When HfZrWC (P-6m2) (-2% uniaxial strain along [0001]) is calculated with PET-OMat-S (machine-learned potential), the volume is 16.3 Å³/atom.
When pyrochlore Sb2Pb2O7 (uniaxial [110] strain of -1%) is calculated with PBE, the volume is 14.5 Å³/atom. Experiment gives unstrained Sb2Pb2O7 (Fd-3m) a volume of 12.78 Å³/atom (diffraction).
When Fe2PtPd (P4/mmm, no. 123) (-2% (100) biaxial strain) is calculated with EAM (force field), the volume is 12.8 Å³/atom.
When BaAg2Se2 (P-3m1, no. 164) is calculated with SevenNet-0 (machine-learned potential), the volume is 27.3 Å³/atom.
We ran SCAN on Cr3C2N (P-62m, no. 189) (+1.6% (0001) biaxial strain) (remark: doubtful) and found that its volume is 8.3 Å³/atom.
We ran PET-OMat-S (machine-learned potential) on NiAg2Cu4 (I4mm, no. 107) (-3% (001) biaxial strain) and found that its volume is 13.3 Å³/atom.
When face-centered cubic Pt (under 12 GPa) is calculated with r2SCAN, the volume is 14.7 Å³/atom. In experiments on Pt (Fm-3m) at ambient pressure, the volume is 15.08 Å³/atom (diffraction).
We ran WC on YZn5 (P6/mmm, no. 191) and found that its volume is 16.1 Å³/atom. When it is measured, the volume is 17.00 Å³/atom (diffraction).
We ran PET-MAD-S 1.6 (machine-learned potential) on PtPd3SiGe3 (Pm) (-2% biaxial strain in the (001) plane) and found that its volume is 15.6 Å³/atom.
When Mo7Ag (C2/m, no. 12) (+2% (001) biaxial strain) is calculated with EAM (force field), the volume is 16.4 Å³/atom.
We ran PET-OMAD-S+D3(BJ) (machine-learned potential) on trigonal Se (P3221) (+2.4% biaxial strain in the (11-20) plane) and found that its volume is 23.0 Å³/atom. Measurements on unstrained Se (P3221) find a volume of 27.10 Å³/atom (diffraction).
We ran LAK on Mn3Si (Pm-3m) (remark: doubtful) and found that its volume is 14.4 Å³/atom. Experimentally, Mn3Si (Fm-3m) has a volume of 11.71 Å³/atom (diffraction).
When Rb2Cu2Ti2PN3 (Fmm2, no. 42) is calculated with SevenNet-0+D3(BJ) (machine-learned potential), the volume is 18.7 Å³/atom.
We ran PBEsol on CsCl-type LaHg (Pm-3m, no. 221) (+3% (001) biaxial strain) and found that its volume is 28.6 Å³/atom. When unstrained LaHg (Pm-3m) is measured, the volume is 28.25 Å³/atom (diffraction).
We ran PBE on ordered Hf0.25Zr0.25Ti0.5N (Pmmm, no. 47) (-0.8% (010) biaxial strain) and found that its volume is 10.8 Å³/atom.
When ordered In0.125Ga0.875P0.625As0.375 (Cm, no. 8) (uniaxial [010] strain of -1%) is calculated with PBE, the volume is 22.4 Å³/atom.